DFT results

Calculations on Fe2HfBa3O9 in P-3m1 with r²SCANh yield a largest spin moment on one atom of 3.672 μB.

Calculations on a (111) slab of MnCs2Br6 (thickness ≈ 12 Å, indices referred to the ordered cell, K substituted for the outermost Cs) with r²SCAN yield a largest spin moment on one atom of 3.259 μB.

With HSE06+D3(BJ), we obtain for a 2D sheet of Sn2VTiS8 in P2/m (1 monolayer) a largest spin moment on one atom of 1.034 μB.

Calculations on a (100)-oriented surface of CrNb4N5 in I4/m (6.9-Å-thick slab) with r²SCAN (remark: doubtful: the result may have an error that comes from the set-up or the analysis) yield a largest spin moment on one atom of 2.946 μB.

With r²SCAN+SOC, we obtain for KSmF4 in Pnma a largest spin moment on one atom of 4.772 μB and a largest orbital moment on one atom, in size of 0.608 μB.

With r²SCAN, we obtain for a neutral Sr vacancy in Sr2CoNbO6 in Fm-3m (40-atom cell) a largest spin moment on one atom of 3.182 μB.

Calculations on AmRbCO5 in P63/mmc with PBEsol yield a largest spin moment on one atom of 3.328 μB.

With r²SCAN, we obtain for the (100) surface of TiNbO4 in Pmma (5.8 Å film) a largest spin moment on one atom of 0.245 μB.

With WC, we obtain for Hf substituting for Y in Y6MoO12 in R-3 (1 in 12) (remark: doubtful: differences from other cells or methods may come from unequal k-meshes, smearings or other settings) a largest spin moment on one atom of 0.751 μB.

With PBEsol, we obtain for the point defect C(O) in ceria (CeO2) in Fm-3m (substitution level 1/32) (remark: doubtful) a largest spin moment on one atom of 1.062 μB.

Calculations on a (001)-oriented surface of RuGdO4 in P21/c (7.2-Å-thick slab) with PBEsol (remark: not the ground state; doubtful) yield a largest spin moment on one atom of 6.822 μB.

With r²SCAN+D3(BJ)-ATM, we obtain for IrLi4O4 in I4/m (remark: not the ground state) a largest spin moment on one atom of 1.462 μB.

With r²SCAN, we obtain for Hf substituting for Ag in chalcopyrite AgAlS2 in I-42d (1 in 8) (remark: doubtful: differences from other cells or methods may come from unequal k-meshes, smearings or other settings) a largest spin moment on one atom of 0.997 μB.

With r²SCAN+D3(BJ), we obtain for V2MgCl6 in C2/m (remark: not the ground state) a largest spin moment on one atom of 2.621 μB.

Calculations on a (001) slab of FeF2 (~10 Å thick, outermost F replaced by Br) with LDA yield a largest spin moment on one atom of 3.676 μB.

Calculations on CrPS4 in C2/m with HSE06 yield a largest spin moment on one atom of 2.842 μB. In experiments on it, the ordered moment is 2.8 μB (for Cr, 3 K, neutron powder diffraction).